Calculated properties

BaNi2F6 in P4/m was studied in r²SCAN+U, where its largest local moment equals 1.74 Bohr magnetons, its saturation magnetization equals 0.00 T and its ferromagnetic stabilization energy relative to the lowest competing magnetic order equals -47 meV per magnetic atom. Measurements on VPt3 (I4/mmm) find a saturation moment per atom of 0.025 μB (4.2 K, high-field magnetization to 150 kOe). Measurements on VPt3 (phase not stated) find an ordered moment of 1 μB (for V, 1.7 K, atomically ordered). Within r2SCAN, D022 VPt$_3$ is found to have a largest local moment of 1.37 Bohr magnetons, a saturation magnetization of 0.00 T, an abs(P(E$_F$)) of 0.00 % and a ferromagnetic stabilization energy relative to the lowest competing magnetic order of -21.1 meV per magnetic atom. Within r2SCAN, ZrNbV$_3$Mo in R3m, #160 (remark: the magnetic order is undecided) is found to have a largest local moment of 0.30 Bohr magnetons, a saturation magnetization of 0.02 T, an abs(P(E$_F$)) of 5 % and a ferromagnetic stabilization energy relative to the lowest competing magnetic order of 0.0 meV per magnetic atom. Co2AlRh3S8 in R-3m was studied in r²SCAN+rVV10, where its largest local moment equals 2.17 Bohr magnetons, its saturation magnetization equals 0.00 T and its ferromagnetic stabilization energy relative to the lowest competing magnetic order equals -64 meV per magnetic atom. Within r2SCAN, Nb$_5$MoB$_{12}$ in Pmmm, #47 (remark: the magnetic order is undecided) is found to have a largest local moment of 0.34 Bohr magnetons, a saturation magnetization of 0.03 T, an abs(P(E$_F$)) of 5 % and a ferromagnetic stabilization energy relative to the lowest competing magnetic order of 0.4 meV per magnetic atom. Experiment gives Co0.75Mn0.25 (alloy, Fm-3m) an ordered moment of 0.6 μB (for Co, average moment) and a saturation moment per atom of 0.5 μB (magnetisation). MnCo$_3$ in R$\bar{3}$m, #166 was studied in r2SCAN, where its largest local moment equals 3.37 Bohr magnetons, its saturation magnetization equals 2.29 T, its abs(P(E$_F$)) equals 47 % and its ferromagnetic stabilization energy relative to the lowest competing magnetic order equals 239 meV per magnetic atom. CoAl$_2$BO$_6$ in Pnma, #62 was studied in r²SCAN+U, where its largest local moment equals 2.91 Bohr magnetons, its saturation magnetization equals 0.00 T and its ferromagnetic stabilization energy relative to the lowest competing magnetic order equals -28 meV per magnetic atom. Within r2SCAN, AgMnSe$_2$ in P3m1, #156 is found to have a largest local moment of 3.98 Bohr magnetons, a saturation magnetization of 0.54 T, an abs(P(E$_F$)) of 100 % and a ferromagnetic stabilization energy relative to the lowest competing magnetic order of 18 meV per magnetic atom. As measured, PbFe0.5Nb0.5O3 (alloy, rhombohedral perovskite, R3) has an ordered moment of 2.55 μB (polycrystal, for Fe, 4.2 K, neutron diffraction). Within r²SCAN+U, Pb$_2$FeNbO$_6$ in I4mm, #107 is found to have a largest local moment of 3.82 Bohr magnetons, a saturation magnetization of 0.00 T and a ferromagnetic stabilization energy relative to the lowest competing magnetic order of -10 meV per magnetic atom. Li3Mn5Ni5Ge5 in I-4m2 was studied in r2SCAN, where its largest local moment equals 3.64 Bohr magnetons, its saturation magnetization equals 0.92 T, its abs(P(E$_F$)) equals 30 % and its ferromagnetic stabilization energy relative to the lowest competing magnetic order equals 70 meV per magnetic atom. Ni$_2$Rh$_2$Ir in C2/m, #12 was studied in r²SCAN+rVV10 (remark: the magnetic order is undecided), where its largest local moment equals 0.37 Bohr magnetons, its saturation magnetization equals 0.18 T, its abs(P(E$_F$)) equals 8 % and its ferromagnetic stabilization energy relative to the lowest competing magnetic order equals 0.0 meV per magnetic atom. MnFeSi$_4$ in Cmce, #64 was studied in r2SCAN, where its largest local moment equals 1.32 Bohr magnetons, its saturation magnetization equals 0.00 T and its ferromagnetic stabilization energy relative to the lowest competing magnetic order equals -5 meV per magnetic atom. Ti$_2$TlC in P4/nmm, #129 was studied in r2SCAN, where its largest local moment equals 0.42 Bohr magnetons, its saturation magnetization equals 0.00 T, its abs(P(E$_F$)) equals 0.00 % and its ferromagnetic stabilization energy relative to the lowest competing magnetic order equals -18 meV per magnetic atom. zinc-blende CoSe was studied in r2SCAN, where its largest local moment equals 2.24 Bohr magnetons, its saturation magnetization equals 0.00 T and its ferromagnetic stabilization energy relative to the lowest competing magnetic order equals -198.4 meV per magnetic atom. FeCo6Pt3 in C2/m was studied in r2SCAN, where its largest local moment equals 3.11 Bohr magnetons, its saturation magnetization equals 1.47 T, its abs(P(E$_F$)) equals 71 % and its ferromagnetic stabilization energy relative to the lowest competing magnetic order equals 51 meV per magnetic atom. TiCuAu$_3$ in Cm, #8 was studied in r2SCAN (remark: the magnetic order is undecided), where its largest local moment equals 0.30 Bohr magnetons, its saturation magnetization equals 0.00 T, its abs(P(E$_F$)) equals 0.00 % and its ferromagnetic stabilization energy relative to the lowest competing magnetic order equals -2 meV per magnetic atom.